Formula; Symmetry; System; Method; Remark; Theoretical band gap [eV]; expt.
InAu6Ba2; Fm-3m; -; vdW-DF-cx; -; 0.00; -
ScP; P-6m2; -; TPSS; -; 0.00; ScP (Fm-3m): band gap = 1.1 eV (p to d gap)
CaHfO3; P63/mmc; -; DD-PBE0; -; 5.81; -
Sn4C2AsSe; P-6m2; -; DFT (LDA); -; 0.00; -
ordered In0.5Ga0.5Te; I222; at 2 GPa; DFT (PBEsol); -; 0.00; -
CdAu2GeTe4; I-42m; -; hybrid DFT (HSE06); -; 0.00; -
HfS3; P21/m; -; DFT (LDA); -; 0.86; band gap = 1.95 eV
half-Heusler SnPtU; -; -; HSE03; -; 0.00; -
HfZrN2; P-6m2; -; hybrid DFT (HSE06); -; 0.00; -
WSTe; P3m1; -; hybrid DFT (HSE06); -; 0.00; -
Pb2CaSrTe4; P2/m; -; HSEsol; -; 1.98; -
V3B2; P4/mbm; -1.6% biaxial strain in the (001) plane; DFT (r2SCAN); -; 0.00; unstrained V3B2 (P4/mbm): band gap = 0 eV (metallic, no gap)
Pd3Al5; Pmmm; -; DFT (r2SCAN); -; 0.00; -
Ag3CoSr4; R-3m; -; r2SCAN+rVV10; not the ground state; 0.00; -
CrRb2Cl2Br2; I4/mmm; on the lattice of Rb2MgCl2Br2; DFT (r2SCAN); -; 0.00; -
ordered Cd0.5Zn0.5Te; Pmn21; -; DFT (PBEsol); -; 0.84; -